formula	symmetry	functional	remark	volume per atom [Å^3/atom]	observed
BaIn2Ir4Sn4	I-42m	MACE-MPA-0 (machine-learned potential)	-	22.6	-
ScHfZr<sub>2</sub>	#62	DFT (r2SCAN)	-	23.3	-
CaPtAl3	Fmm2	BLYP	-	20.9	-
Ir<sub>2</sub>CoZn	#119	DFT (r2SCAN)	-	12.9	-
MgSc<sub>2</sub>Sn<sub>2</sub>	#127	LAK	-	24.0	-
BaWN<sub>3</sub>	#12	hybrid DFT (HSE06)	-	16.8	-
Sr<sub>2</sub>GaSbP	#11	DFT (r2SCAN)	-	30.4	-
MgZrZn<sub>2</sub>	#123	MACE-MPA-0 (machine-learned potential)	-	17.8	-
Sc<sub>3</sub>AuAl<sub>2</sub>	#123	DFT-PBEsol	-	18.9	-
MgP<sub>4</sub>	#14	PET-OMat-S (machine-learned potential)	-	19.8	volume = 19.46 Å³/atom (diffraction)
Mg<sub>2</sub>NiO<sub>3</sub>	#164	DFT (r2SCAN)	-	9.2	-
Nb<sub>4</sub>NiCu<sub>3</sub>	#25	DFT (r2SCAN)	-	14.9	-
Li<sub>2</sub>MnBr<sub>2</sub>Cl<sub>2</sub>	#25	hybrid DFT (HSE06)	-	22.1	-
Nb<sub>5</sub>WGa<sub>2</sub>	#115	DFT (r2SCAN)	-	16.8	-
RbLi2F3	#139	DFT-PBEsol	-	12.2	-
Bi<sub>2</sub>SbTe	#166	DFT (LDA)	doubtful: it relaxed to a cell whose proportions differ from the given one's by over 8%	31.4	-
Cu<sub>2</sub>CdSiS<sub>2</sub>Se<sub>2</sub>	#42	hybrid DFT (HSE06)	-	21.0	-
MgZn<sub>4</sub>Cd<sub>3</sub>S<sub>2</sub>Se<sub>2</sub>Te<sub>4</sub>	#1	DFT (r2SCAN)	-	27.3	-
ordered NiZr<sub>0.875</sub>Ti<sub>0.125</sub>	#139	EAM (force field)	-	15.4	-
ScAuZn	#189	DFT-PBEsol	-	17.5	-
Pd<sub>5</sub>Se	#2	hybrid DFT (HSE06)	-	15.3	-
IrCo<sub>8</sub>	#139	DFT (r2SCAN)	-	11.4	-
MnP-type NiGe	-	SevenNet-l3i5 (machine-learned potential)	-	13.6	volume = 13.40 Å³/atom (diffraction)
AgGaP<sub>2</sub>S<sub>6</sub>	#5	HSE06+D3	-	20.9	-
MgHgZn<sub>2</sub>Te<sub>3</sub>Se	#1	DFT (r2SCAN)	-	29.8	-
ZrSSe	#62	DFT (r2SCAN)	-	21.9	-
rock-salt YN	#225	hybrid DFT (HSE06)	-	14.5	volume = 14.50 Å³/atom (diffraction)
K4InCl5	I4/m	PET-OMAD-S (machine-learned potential)	-	30.5	-
Ta8Rh	I4/mmm	DFT-PBEsol	-	17.1	-
Ta<sub>2</sub>Si<sub>3</sub>C<sub>5</sub>	#8	DFT (r2SCAN)	-	11.8	-
AuInSSe	#8	hybrid DFT (HSE06)	doubtful: this method may have relaxed the cell to another structure than the given one	28.0	-
MgLuAlO<sub>4</sub>	#160	r²SCAN+D3(BJ)	-	11.4	-